compound & space group & system & experimental value & functional & result \\
\hline
Ga5NSb4 & I-4 & - & - & GGA-PBEsol & density ρ 5.907 g/cm^3; avg. NN distance r$_{NN}$ 2.307 Å; a-axis lattice constant 9.081 Å; unit-cell parameter c 5.794 Å; average N-site bond length (4 nearest neighbors) 1.995 Å \\
Li2SnMoO6 & R-3 & - & - & DFT-LDA & density ρ 5.287 g/cm^3; avg. NN distance r$_{NN}$ 1.919 Å; a-axis lattice constant 5.040 Å; unit-cell parameter c 13.90 Å; average Sn-site bond length (6 nearest neighbors) 2.044 Å \\
AgInCl4 & C2/m, no. 12 & - & - & PBE+D3(BJ) & density ρ 4.020 g/cm^3; avg. NN distance r$_{NN}$ 2.563 Å; a-axis lattice constant 11.84 Å; b-axis lattice constant 3.819 Å; unit-cell parameter c 6.815 Å \\
half-Heusler LaPtBi & - & - & a = 6.83 Å & GGA-PBE & density ρ 10.64 g/cm^3; avg. NN distance r$_{NN}$ 3.019 Å; a-axis lattice constant 6.972 Å; average La-site bond length (4 nearest neighbors) 3.019 Å \\
ordered Cd$_{0.5}$Zn$_{0.5}$Te & P-4m2 & - & - & GGA-PBEsol & density ρ 5.803 g/cm^3; avg. NN distance r$_{NN}$ 2.685 Å; a-axis lattice constant 4.428 Å; unit-cell parameter c 6.319 Å; average Zn-site bond length (4 nearest neighbors) 2.648 Å \\
NaAgB$_2$C$_2$ & P-3m1 & - & - & GGA-PBEsol & density ρ 5.089 g/cm^3; avg. NN distance r$_{NN}$ 1.960 Å; a-axis lattice constant 2.801 Å; unit-cell parameter c 8.479 Å; average Na-site bond length (12 nearest neighbors) 2.634 Å \\
ordered GaAs$_{0.5}$Sb$_{0.5}$ & P3m1 & - & - & GGA-PBEsol & density ρ 5.453 g/cm^3; avg. NN distance r$_{NN}$ 2.507 Å; a-axis lattice constant 4.152 Å; unit-cell parameter c 6.855 Å; average Ga-site bond length (4 nearest neighbors) 2.554 Å \\
GdN & Fm-3m & -1% biaxial strain in the (110) plane & unstrained GdN (NaCl type, Fm-3m): density 9.1 g/cm³ & GGA-PBE & density ρ 9.318 g/cm^3; avg. NN distance r$_{NN}$ 2.467 Å; minimum distance from Gd to its nearest neighbors 2.467 Å; maximum first-shell bond length around gadolinium 2.487 Å; (110) out-of-plane strain 0.569 % \\